Computed values

Task: estimate the HSE result for Na2ZnGeS3Te [Cm] (at the lattice parameters of Ag2ZnGeS3Te).
Answer: calculated direct gap E_g,dir 2.088 eV

Q: What does HSE give for Fr2Tl3InCl6 [Amm2] (remark: doubtful: the cells may differ in a second way, such as a distortion that only some of them made, so their differences needn't come from the stated change)?
A: The calculated band gap E_g is 3.41 eV.

Task: estimate the r²SCAN result for LuAlSn [P-6m2].
Answer: D(E) averaged from about 0.2 eV below to about 0.2 eV above E_F 0.522 states/eV per atom

Task: estimate the HSEsol result for KNbO3 [Amm2].
Answer: calculated direct gap E_g,dir 4.164 eV

Task: estimate the r²SCAN result for ordered Ta0.5Nb2.5Mo2Rh [I4/mmm].
Answer: volume 16.5 Å³ per atom

Task: estimate the TASK result for Ti3P4 [Pnma].
Answer: D(E) averaged from about 0.4 eV below to about 0.4 eV above E_F 0.386 states/eV per atom

Q: What does r²SCAN+SOC give for SrRu2GeAs [I4mm]?
A: The formation energy is -0.67 eV atom⁻¹.

Q: What does r²SCAN give for Mg2Sc2Ni [I4/mmm] (-1% (001) biaxial strain)?
A: The volume is 20.0 Å³ per atom.

Q: What does PET-OMAD-S+D3(BJ) (machine-learned potential) give for Cs2TlCl3 [Immm]?
A: The volume is 35.6 Å³ per atom.

Q: What does GGA-PBEsol give for ordered Mg0.5Cd0.5S0.75Se0.25 [R3m]?
A: The volume is 24.4 Å³ per atom.

Q: What does r²SCAN give for TiCrNiAl [F-43m] (+2.4% uniaxial strain along [001], other dimensions held)?
A: The avg. NN distance r_NN is 2.651 angstrom, the d_min(Ni–first shell) is 2.651 angstrom and the maximum first-shell Ni–neighbour separation r_max is 2.651 angstrom.

Task: estimate the HSE result for PbLa2TiO6 [P21/c].
Answer: calculated band gap E_g 3.02 eV

Q: What does GGA-PBEsol give for Ca3Sn2PbTe6 [C2/m] (+1% (001) biaxial strain)?
A: The frequency of the lowest Γ-point optical mode (negative values denote imaginary frequencies) is 16.52 1/cm.

Task: estimate the PET-OMat-S (machine-learned potential) result for KCaBr3 [Cmcm] (-2.25% (001) biaxial strain).
Answer: frequency of the lowest Γ-point optical mode (negative values denote imaginary frequencies) 38.45 1/cm

Task: estimate the GGA-PBEsol result for MgBeZn4S6 [P3m1].
Answer: incompressibility 76 GPa

Q: What does vdW-DF2 give for Pb3Nb2O8 [R-3m]?
A: The volume is 17.5 Å³ per atom.

Q: What does DSH give for BaZnSbH [P3m1]?
A: The calculated direct gap E_g,dir is 2.061 eV.

Q: What does PET-OMAD-S (machine-learned potential) give for ScAg5 [P-62m]?
A: The formation energy is -0.15 eV atom⁻¹.

Q: What does r²SCAN give for Zn2SiO4-III [Pnma]?
A: The volume is 12.4 Å³ per atom.
In experiments on Zn2SiO4 (R-3), the volume is 12.46 Å³/atom (diffraction).

Q: What does HSE06+D3 give for TeS2 [C2]?
A: The d_min(Te–first shell) is 2.418 angstrom and the maximum first-shell Te–neighbour separation r_max is 2.418 angstrom.

Q: What does PET-OMAD-S+D3(BJ) (machine-learned potential) give for ordered AlSb0.625As0.375 [R3]?
A: The longitudinal wave speed c_L in a polycrystal is 4.406 km s⁻¹, the polycrystalline shear wave velocity is 2.308 km s⁻¹ and the θ_D^el is 269.1 K.

Q: What does SCAN give for MgHfIrIn [F-43m]?
A: The calculated band gap E_g is 0.00 eV.

Q: What does r²SCAN give for RaAg2Cl6 [Immm] (remark: without LO-TO splitting)?
A: The maximum zone-center phonon frequency (no LO-TO splitting) is 309 1/cm.

Q: What does DD-r²SCANH give for GaBr2I [P-1] (at p = 4 GPa)?
A: The calculated direct gap E_g,dir is 4.443 eV.

Task: estimate the GGA-PBEsol result for Ga4PSb3 [Amm2].
Answer: frequency of the lowest Γ-point optical mode (negative values denote imaginary frequencies) 39.10 1/cm, average lattice thermal conductivity at 300 K 14.94 W m-1 K-1 and directionally averaged lattice thermal conductivity at 300 K without isotope scattering 15.21 W m-1 K-1

Q: What does GGA-PBEsol give for LaPdGaSi [R3m]?
A: The θ_D^el is 305.3 K.

Q: What does HSE06+D3(BJ) give for SiP [R-3m]?
A: The calculated direct gap E_g,dir is 2.621 eV.
Experiment gives SiP (Cmc21) a band gap of 1.71 eV.

Task: estimate the Stillinger-Weber (force field) result for ordered Cd0.25Hg0.25Zn0.5Se [R3m].
Answer: volume 25.2 Å³ per atom

Q: What does MACE-MPA-0 (machine-learned potential) give for ZrCo2P2 [P-3m1]?
A: The frequency of the lowest Γ-point optical mode (negative values denote imaginary frequencies) is 147.8 1/cm.

Q: What does GGA-PBEsol give for BaIrTe [P-6m2] (remark: doubtful)?
A: The mean magnitude of the group velocity on the Fermi surface is 3.604 10⁵ m/s.

Q: What does r²SCAN give for Ga5N3P2 [R3m]?
A: The frequency of the lowest Γ-point optical mode (negative values denote imaginary frequencies) is 66.23 1/cm.

Q: What does GGA-PBEsol give for Mg4LaAl3 [P4/mmm]?
A: The formation energy is -0.10 eV atom⁻¹.